Computed values

Calculations on Ba5O9Sr2 in I4/mmm with r²SCAN, of the electrons alone, at long wavelengths yield an optical anisotropy Δn of 0.062 and a refr. index of 1.918.
With r2SCAN, we obtain for Mg2Ni12P7 in P-6 a mass per unit volume of 6.52 g cm⁻³, an E_compound − E_competing phases of -4 meV atom⁻¹, an atomisation energy per atom of 4.53 eV/atom and a DOS at EF of 0.64 per eV per atom.
Calculations on the (0001) surface of Hf5NSi3 in P63/mcm with PBEsol yield a workfunction of 3.5 eV.
With r²SCAN, averaged at 300 K, over all directions, we obtain for Li2S4SiZn in Pc an avg. mh* of 1.34 m₀.
With r2SCAN, we obtain for Ga4Ge2KNi in P4/mmm a total magnetic moment per atom of 0.0 μB per atom.
Calculations on BeCs2I4 in C2/m with G0W0 from r²SCAN yield a one-shot GW band gap of 5.85 eV.
With r2SCAN, we obtain for the (101) surface of tetragonal scheelite BiO4V a surface energy per unit area of 0.4 J/m².
Calculations on Al3Fe10Pd17 in Cmmm with r2SCAN yield a volume per atom of 14 Å^3/atom.
With the study of doping limits (r²SCAN+rVV10, against HSE06's band edges), we obtain for ordered In0.5Ga0.5Sb in Pmc21 a p-type doping limit above the VBM of -0.93 eV and an n-type pinning energy below the CBM of -0.44 eV.
With r2SCAN, we obtain for Cu5Si in C2/m a volume per atom of 12 Å^3/atom.
Calculations on the (110) surface of O49W16 in P1 with r2SCAN (remark: may be polar) yield a surface energy per unit area of 0.6 J/m².
In the lab, CuNbO3 (C2/m) shows a volume of 13.54 Å³/atom (diffraction). Calculations on CuNbO3 in R-3 with r2SCAN yield a volume per atom of 11 Å^3/atom.
Calculations on Ca3N26 in P-1 with r2SCAN yield a mass per unit volume of 1.52 g cm⁻³, an E_compound − E_competing phases of 48 meV atom⁻¹, an atomisation energy per atom of 4.67 eV/atom and a DOS at EF of 0.41 per eV per atom.
Calculations on Be8InMg7S16 in P1 with r²SCANh yield a calculated SOC-corrected band gap of 1.50 eV and an E_compound − E_competing phases of 102 meV atom⁻¹.
Calculations on C4NTi4W in R-3m with r2SCAN yield a total magnetic moment per atom of 0.0 μB per atom.
Experiment gives STl (I4/mcm) a formation enthalpy of -52.72 kJ/mol (298 K). Calculations on STl in Immm with r²SCAN+rVV10 yield a formation energy from the elements of -0.2 eV/atom.